Calculated properties

- cubic Bi$_2$O$_3$ (bismuth oxide) (No. 227), biaxially strained by +1% in the (111) plane: r²SCAN+D3(BJ) mean atomic volume 17.7 Å³/atom; vs lab value: unstrained Bi2O3 (P-421c): volume 16.91 Å³/atom (diffraction)
- hexagonal W$_3$MoS$_8$ (tungsten molybdenum sulfide) (No. 187), biaxially strained by -4.5% in the (0001) plane: LDA mean atomic volume 15.7 Å³/atom
- M'-YTaO4 (P2/c), +1.2% biaxial strain in the (001) plane: PET-MAD-S 1.6 (machine-learned potential) mean atomic volume 12.4 Å³/atom; vs lab value: unstrained YTaO4 (P2/c): volume 12.22 Å³/atom (diffraction)
- BN (Fmm2): r²SCAN+rVV10 mean atomic volume 8.9 Å³/atom; vs lab value: BN (F-43m): volume 5.91 Å³/atom (diffraction)
- monoclinic Ni-Au-Ag-Sn compound Ni$_3$Au$_2$Ag$_3$Sn$_4$ (No. 10): PBE mean atomic volume 18.3 Å³/atom
- monoclinic WNbS$_3$Se (No. 8): PBE+D3(BJ) mean atomic volume 18.3 Å³/atom
- orthorhombic TaGeSi (No. 43): PET-MAD-S 1.6 (machine-learned potential) mean atomic volume 15.1 Å³/atom
- GeSi5N8 (Pm): r2SCAN mean atomic volume 10.7 Å³/atom
- monoclinic Si$_3$C$_2$ (No. 8), uniaxial [010] strain of -1.6%: MEAM (force field) (remark: doubtful: it relaxed to a cell whose proportions differ from the given one's by over 8%) mean atomic volume 11.3 Å³/atom
- trigonal CdZn$_3$SeTe$_3$ (No. 156): PBE mean atomic volume 30.0 Å³/atom
- cubic perovskite BiAlO$_3$: PBEsol mean atomic volume 10.6 Å³/atom
- trigonal Gd$_2$O$_2$Se (No. 164), uniaxial [0001] strain of +1.5%: SevenNet-l3i5+D3(BJ) (machine-learned potential) mean atomic volume 17.9 Å³/atom; vs lab value: unstrained Gd2O2Se (P-3m1): volume 17.81 Å³/atom (diffraction)
- Pd: PBE mean atomic volume 15.3 Å³/atom; vs lab value: volume 14.75 Å³/atom (diffraction)
- orthorhombic CoSO$_4$ (No. 63), at 4.5 gigapascals: PBE mean atomic volume 10.9 Å³/atom; vs lab value: CoSO4 (Pnma) at ambient pressure: volume 11.45 Å³/atom (diffraction)
- trigonal Co$_7$Ge$_2$Si$_2$ (No. 156): LDA mean atomic volume 11.1 Å³/atom
- rhombohedral Ge$_9$Sn (No. 160): PBEsol mean atomic volume 24.0 Å³/atom
- SnO2 (C2), +1% biaxial strain in the (001) plane: PBEsol mean atomic volume 27.2 Å³/atom; vs lab value: unstrained SnO2 (P42/mnm): volume 11.92 Å³/atom (diffraction)
- orthorhombic Mn-Co-Ni compound MnCoNi$_2$ (No. 47), uniaxial [100] strain of +0.5%: MEAM (force field) mean atomic volume 11.3 Å³/atom
- hexagonal RbBiTe$_2$ (rubidium bismuth telluride) (No. 194): PBEsol mean atomic volume 37.7 Å³/atom
- NiAs-type MnSb (No. 194), biaxially strained by +1% in the (0001) plane: SevenNet-0 (machine-learned potential) mean atomic volume 20.6 Å³/atom; vs lab value: unstrained MnSb (P63/mmc): volume 21.26 Å³/atom (diffraction)
- Fe5Ni3Pt2 (R-3m): MACE-MPA-0 (machine-learned potential) mean atomic volume 13.0 Å³/atom
- monoclinic Sc$_5$AlN$_6$ (scandium aluminum nitride) (No. 12), biaxially strained by -1.5% in the (001) plane: PBEsol mean atomic volume 10.5 Å³/atom
- trigonal MgCd$_3$O$_4$ (magnesium cadmium oxide) (No. 156), uniaxial [0001] strain of -0.5%: PET-OMAD-S (machine-learned potential) mean atomic volume 15.1 Å³/atom
- rock-salt InN (Fm-3m): r2SCAN mean atomic volume 12.6 Å³/atom; vs lab value: InN (P63mc): volume 15.39 Å³/atom (diffraction)
- rhombohedral CrFeO$_3$ (chromium iron oxide) (No. 148), uniaxial [0001] strain of -2.4%: MACE-MPA-0 (machine-learned potential) mean atomic volume 10.5 Å³/atom
- GeSiCSn (Pmm2): PBE mean atomic volume 18.5 Å³/atom
- trigonal HfMo$_3$N$_4$ (hafnium molybdenum nitride) (No. 164), biaxially strained by -1.5% in the (0001) plane: r2SCAN mean atomic volume 10.2 Å³/atom
- rhombohedral WSeTe (No. 160): r²SCAN+rVV10 mean atomic volume 23.1 Å³/atom
- hexagonal LiAlPI (No. 186), biaxially strained by +2% in the (0001) plane: PBE+D3 mean atomic volume 27.1 Å³/atom
- rhombohedral Sc$_4$InN$_5$ (scandium indium nitride) (No. 166), uniaxial [11$\bar{2}$0] strain of -1.5%: PET-MAD-S 1.6 (machine-learned potential) mean atomic volume 11.4 Å³/atom
- gamma-Si3N4 (Fd-3m), -1.5% biaxial strain in the (001) plane: MACE-MPA-0 (machine-learned potential) mean atomic volume 8.3 Å³/atom; vs lab value: unstrained Si3N4 (P63/m): volume 10.40 Å³/atom (295 K, diffraction)
- rhombohedral Mg$_5$SSe$_4$ (No. 160): PET-OMat-S (machine-learned potential) mean atomic volume 26.2 Å³/atom